{"formula": "SrPtPoO6", "sg": "P312", "case": "neutral Ar interstitial, 27-atom cell", "xc": "r2SCAN", "largest displacement of a host atom [Å]": 0.327}
{"formula": "Hf7TiC8", "sg": "C2/m", "case": "Nb substituting for Hf (site 4 of 4), 1 in 14", "xc": "HSE06", "DOS near EF (about ±0.4 eV) [states/eV per atom]": 0.110}
{"formula": "LiTl2SbCl6", "sg": "C2/m", "case": "Sn substituting for Sb, 1 in 4", "xc": "vdW-DF2", "cell spin magnetic moment [μB]": 1.003, "largest local spin magnetic moment μ_spin [μB]": 0.303}
{"formula": "CsBaIrH6", "sg": "F-43m", "xc": "r2SCAN", "cell volume per atom [Å^3/atom]": 16}
{"formula": "Br₂Cl₄K₂Mn", "sg": "I4/mmm, no. 139", "case": "indium-for-manganese substitution (InMn), site fraction 1/4", "xc": "PBEsol+DMFT", "largest persistent d-electron local moment in the paramagnet [μB]": 3.297, "largest instantaneous d-shell magnetic moment [μB]": 3.510}
{"formula": "Sb₄SiTe₇", "sg": "P3̄m1, no. 164", "case": "bismuth-for-silicon substitution (BiSi), site fraction 1/4", "xc": "optPBE-vdW", "substitution energy [eV]": -0.3}
{"formula": "As₂CuMg₂O₈", "sg": "P1̄, no. 2", "xc": "r2SCAN", "remark": "doubtful: two programs disagree under PBEsol", "average electron effective mass [m₀]": 6.92}
{"formula": "AuC₂Cs(110) surface", "sg": "P4/mmm, no. 123", "case": "10.0 Å thick", "xc": "PBEsol", "electron affinity (EA) [eV]": 2.9}
{"formula": "Ru₃Ti₅(110) surface", "sg": "P4/mmm, no. 123", "case": "6.5 Å thick", "xc": "SOGGA", "DOS near EF (about ±0.2 eV) [states/eV per atom]": 0.878}
{"formula": "GaHf₃N₂", "sg": "P6₃/mmc, no. 194", "xc": "HSE06", "DOS near EF (about ±0.4 eV) [states/eV per atom]": 0.282}
{"formula": "PtTa", "sg": "P4/mmm, no. 123", "xc": "r2SCAN", "cell volume per atom [Å^3/atom]": 16}
{"formula": "CsSb₂TlZn₂(112̄0) surface", "sg": "P3̄m1, no. 164", "case": "4.5 Å thick", "xc": "HISS", "electron affinity (EA) [eV]": 2.6}
{"formula": "SrZn2P2", "sg": "I4/mmm", "xc": "PBEsol", "remark": "without LO-TO splitting", "top zone-centre optical mode [cm-1]": 299, "experimental value": "SrZn2P2 (P-3m1): highest zone-centre phonon = 313 cm⁻¹ (film, Raman)"}
{"formula": "CaNi4Sn2", "sg": "I4/mcm", "case": "(101) surface, 10.9 Å film", "xc": "r2SCAN", "DOS near EF (about ±0.2 eV) [states/eV per atom]": 0.664}
{"formula": "HfSi₈Ti₂Zr", "sg": "Pm, no. 6", "case": "neutral vacant titanium site (VTi) (site 2 of 2), 24 atoms/cell", "xc": "r2SCAN", "average nearest-neighbor outward relaxation at the defect site [Å]": -0.072, "largest displacement of a host atom [Å]": 0.135}
{"formula": "CuBC₄N₄ (copper(I) tetracyanoborate)", "sg": "P4̄3m, no. 215", "case": "tantalum-for-copper substitution (TaCu), site fraction 1/4", "xc": "PBEsol", "substitution energy [eV]": 1.6}
{"formula": "In₂LuN₁₀Sc₄Y₃", "sg": "C2, no. 5", "xc": "r2SCAN", "cell volume per atom [Å^3/atom]": 13}
{"formula": "monoclinic gadolinium oxide", "sg": "C2/m, no. 12", "xc": "PBE0", "theoretical largest energy gap near the Fermi level [eV]": 5.849, "theoretical energy gap between occupied and unoccupied states [eV]": 5.849, "largest local spin magnetic moment μ_spin [μB]": 6.926, "experimental value": "optical gap = 5.1 eV (roughly, at an unstated temperature, by electron energy-loss spectroscopy, on a thinned polycrystal)"}
{"formula": "Cd₇S₂Se₃Te₂", "sg": "Cm, no. 8", "case": "bismuth-for-tellurium substitution (BiTe) (site 1 of 2), site fraction 1/6", "xc": "vdW-DF3-opt2", "theoretical energy gap between occupied and unoccupied states [eV]": 0.000}
{"formula": "Ag2PdSn", "sg": "P-6m2", "xc": "PET-OMAD-S (machine-learned potential)", "bulk modulus K [GPa]": 99}
{"formula": "As₂Ga₃N", "sg": "C222₁, no. 20", "case": "neutral vacant nitrogen site (VN), 24 atoms/cell", "xc": "PBEsol", "remark": "doubtful: it relaxed to a cell whose proportions differ from the given one's by over 8%", "theoretical energy gap between occupied and unoccupied states [eV]": 0.000}
{"formula": "Ni₈Pt(100) surface", "sg": "I4/mmm, no. 139", "case": "3.7 Å thick", "xc": "PBEsol+SOC", "vacuum work function [eV]": 4.6}
{"formula": "chalcopyrite AgInS2", "sg": "I-42d", "case": "Cd substituting for Ag, 1 in 8", "xc": "PET-OMAD-S (machine-learned potential)", "substitution energy [eV]": -0.4}
{"formula": "FeGe₂NbSc", "sg": "C2/m, no. 12", "xc": "MACE-MPA-0 (machine-learned potential)", "shear modulus (VRH average) [GPa]": 61.96, "Hill-averaged Young's modulus [GPa]": 159.8, "maximum zone-centre vibrational frequency of the computational cell [cm-1]": 285.7, "Poisson's ratio (Voigt–Reuss–Hill average)": 0.290, "longitudinal sound speed in the polycrystalline material [km s⁻¹]": 5.503, "polycrystalline transverse sound velocity [km s⁻¹]": 2.994}